First-principles data

With rSCAN, we obtain for ordered MnSe0.5Te0.5 (space group No. 10) (+3% uniaxial strain along [001], other dimensions held) a calculated band-gap energy of 0.63 eV. In the lab, MnSe0.5Te0.5 (alloy, P63mc) shows a band gap of 2.7 eV (film, UV-visible optical transmission).

With DFT (PBEsol), we obtain for wurtzite CdS (space group No. 186) (+3% biaxial strain in the (0001) plane) a calculated band-gap energy of 0.99 eV. Experiment gives unstrained CdS (P63mc) a band gap of 2.42 eV (bulk).

With DFT (PBEsol), we obtain for ordered Hg0.5Zn0.5S (space group No. 186) (+2.4% uniaxial strain along [11-20]) a calculated band-gap energy of 0.32 eV.

Calculations on Ba4HfZrTi2O12 (space group Amm2) (+2% biaxial strain in the (100) plane, other dimensions held) with r2SCAN meta-GGA yield a calculated band-gap energy of 2.75 eV.

Calculations on tetragonal GeO2 with PBE0@PBE yield a calculated band-gap energy of 4.18 eV. Experiment gives it a band gap of 4.6 eV (rutile, single crystal, spectroscopic ellipsometry).

Calculations on In2Te2S (space group No. 160) with PBE+D3(BJ) yield a calculated band-gap energy of 0.00 eV.

Calculations on rock-salt TiN (space group Fm-3m) (+1% uniaxial strain along [110], other dimensions held) with DFT (PBEsol) yield a calculated band-gap energy of 0.00 eV. When unstrained TiN (rock-salt (B1), Fm-3m) is measured, the band gap is 0 eV (a metal, no gap).

With HSE06@PBE, we obtain for CdI2-type MgI2 (-1.2% biaxial strain in the (0001) plane) a calculated band-gap energy of 4.42 eV.